Q: What does RPA@r²SCAN give for Nb2Co2SiGe (space group P-4m2)?
A: The energy of mixing from NbCoGe and NbCoSi in the F-43m structure is -4.243 meV/atom.

Q: What does HSE06 give for Al3 Ti2 (space group P4/m)?
A: The calculated band gap is 0.00 eV.

Q: What does HSE06 give for a (100)-oriented Co1 Ni2 Pt3 surface (space group C2/m) (thickness t = 6.5 Å)?
A: The density of states within about 0.2 eV of the Fermi level is 0.283 states/eV per atom, the spin polarisation near the Fermi level is 6.36 % and the largest spin moment on one atom is 2.451 μB.

Q: What does r²SCAN+rVV10 give for Ti substituting for Cr in C11b Cr2Al (space group I4/mmm) (1 in 18)?
A: The substitution energy is -0.08 eV.

Task: estimate the rMGGAC result for Ac1 H1 O2 (space group P2_1) (remark: doubtful).
Answer: hole mass (harmonic mean over directions) 3.319 m_e

Task: estimate the rVV10 result for a neutral Se vacancy in ZrPtSe2Te2 (space group P-3m1) (24-atom cell, from the pure elements).
Answer: formation energy 3.41 eV

Task: estimate the HSE06 result for a (10-10)-oriented Ge1 Ni1 Zr1 surface (space group P6_3mc) (thickness t = 7.1 Å).
Answer: calculated band gap 0.00 eV

Q: What does r2SCAN give for SrNi12B6 (space group R-3m)?
A: The lattice constant a is 9.517 Å and the lattice constant c is 7.368 Å.
In the lab, it shows a = 9.59 Å (X-ray diffraction).

Q: What does AM05 give for F5 Li2 Mn1 (space group C2/c) (remark: doubtful)?
A: The calculated widest gap near the Fermi level is 1.175 eV.

Q: What does MS-PBEl give for Pb(Pd) in Cu1 Fe1 Pd1 Pt1 (space group I-4m2) (1 of 8 replaced) (remark: doubtful)?
A: The net spin moment of the cell is 30.76 μB.

Task: estimate the PBEsol result for a (010)-oriented Ca1 F6 Ti1 surface (space group C2/m) (thickness t = 11.6 Å).
Answer: surface energy 0.49 J/m2

Task: estimate the r²SCAN+SOC result for neutral H(i) in N1 Ti1 Zr2 (space group Immm) (pure-element reservoirs, 36-atom supercell).
Answer: formation energy -0.78 eV

Q: What does TPSSh give for Se(Mg) in C1 Mg1 N2 (space group R-3m) (25% Se doping)?
A: The calculated widest gap near the Fermi level is 2.061 eV and the calculated gap between filled and empty levels is 2.061 eV.

Q: What does HSE06 give for the (100) surface of InAl2P2Sb (space group I-4m2) (4.1 Å film)?
A: The calculated band gap is 2.14 eV.

Task: estimate the AM05 result for a neutral Mg interstitial in RbMgH2F (space group P4/mmm) (40-atom cell, from the pure elements) (remark: doubtful: it includes the strain energy of another functional's geometry).
Answer: formation energy 5.24 eV

Task: estimate the PBEsol result for V2W3N5 (space group P-6m2).
Answer: density of states within about 0.4 eV of the Fermi level 0.383 states/eV per atom